Computed values

orthorhombic W3SiGe5 in Fmm2
functional: PBE
calculated energy band gap: 0.00 eV

monoclinic AgAlW2O8 in P2/c
functional: HSE03
calculated energy band gap: 3.20 eV

Pd2Ni3, (100) slab, ~7 Å slab cut parallel to {211} of the cubic parent structure, with Au occupying the outermost Pd sites
functional: PBEsol
calculated energy band gap: 0.00 eV

r-boron nitride, 2D form, 2L
functional: rSCAN
calculated energy band gap: 5.01 eV
measured: BN (R3m): optical gap = 6.15 eV (film, 1 layer, 4 K, deep-UV reflectance contrast)

orthorhombic InGa2PAs2 in Imm2, (100) surface plane, t_film = 6.1 Å
functional: HSE06@PBE
calculated energy band gap: 1.07 eV

cubic CeHf3O8 in Pm-3m
functional: HSEsol
calculated energy band gap: 3.91 eV

monoclinic ScGa2Al3N6 in Cm
functional: PBE0
calculated energy band gap: 5.11 eV

hexagonal boron monoarsenide in P63/mmc
functional: rev-vdW-DF2
calculated energy band gap: 0.00 eV
measured: BAs (cubic (zinc blende), F-43m): band gap = 1.82 eV (single crystal, 300 K, UV-visible absorption)